{"compound": "TiS2 (titanium disulfide)", "space_group": "P63mc", "method": "optB88-vdW", "bulk modulus [GPa]": 44, "experiment": "TiS2 (P-3m1): bulk modulus = 45.9 GPa (by x-ray diffraction under pressure)"}
{"compound": "S1 Se1 Sn2", "space_group": "R-3m", "method": "GGA-PBE", "bulk modulus [GPa]": 51}
{"compound": "C1 Ge3 Si3 Ta1", "space_group": "Cm", "method": "PET-MAD-S 1.6 (machine-learned potential)", "bulk modulus [GPa]": 94}
{"compound": "Al5 As4 In1 N2", "space_group": "Pmm2", "method": "SevenNet-l3i5 (machine-learned potential)", "remark": "doubtful: it relaxed to a cell whose proportions differ from the given one's by over 8%", "bulk modulus [GPa]": 83}
{"compound": "Al1 Ga2 Sb3", "space_group": "P3m1", "method": "MACE-MPA-0+D3(BJ) (machine-learned potential)", "bulk modulus [GPa]": 57}
{"compound": "As4 Ga5 P1", "space_group": "I-4", "method": "WC", "bulk modulus [GPa]": 74}
{"compound": "TiAl3", "space_group": "Pm-3m", "system": "on the lattice of HfAl3", "method": "r²SCAN", "bulk modulus [GPa]": 84, "experiment": "unstrained TiAl3 (tI8, I4/mmm): bulk modulus = 105.6 GPa (polycrystal, average of single-crystal constants)"}
{"compound": "Cd1 Hg1 Se2", "space_group": "P-4m2", "method": "GGA-PBEsol", "bulk modulus [GPa]": 52}
{"compound": "Be5 Pt1", "space_group": "F-43m", "method": "CHGNet 0.3.0 (machine-learned potential)", "bulk modulus [GPa]": 156}
{"compound": "WS3 (tungsten trisulfide)", "space_group": "Pm-3m", "method": "GGA-PBE", "bulk modulus [GPa]": 99}
{"compound": "AgZn", "space_group": "R-3m", "method": "MACE-MPA-0 (machine-learned potential)", "bulk modulus [GPa]": 78}
{"compound": "Cd2 Mg1 S4 Zn1", "space_group": "P3m1", "method": "SevenNet-0+D3(BJ) (machine-learned potential)", "bulk modulus [GPa]": 61}
{"compound": "Al4 As1 N1 P2", "space_group": "R3m", "method": "GFN1-xTB (tight binding)", "bulk modulus [GPa]": 71}
{"compound": "Ni", "space_group": "Fm-3m", "method": "r²SCAN+rVV10", "bulk modulus [GPa]": 226, "experiment": "bulk modulus = 190 GPa (adiabatic)"}
{"compound": "Cd7 Pb1", "space_group": "P4/mmm", "method": "GGA-PBEsol", "bulk modulus [GPa]": 55}
{"compound": "face-centered cubic platinum", "method": "revPBE", "bulk modulus [GPa]": 232, "experiment": "bulk modulus = 278.3 GPa (298 K, isothermal)"}